First-principles data

| compound | space group | experiment | functional | calculated band-gap energy [eV] |
|---|---|---|---|---|
| lanthanum silver oxysulfide (LaAgOS) | P3m1 | - | GW (G₀W₀@PBE) | 0.91 |
| Al₃GaO₆ | R3 | Al3GaO6 (alloy, R-3c): band gap = 7.88 eV (film, XPS energy-loss onset) | HSE06@PBE | 6.31 |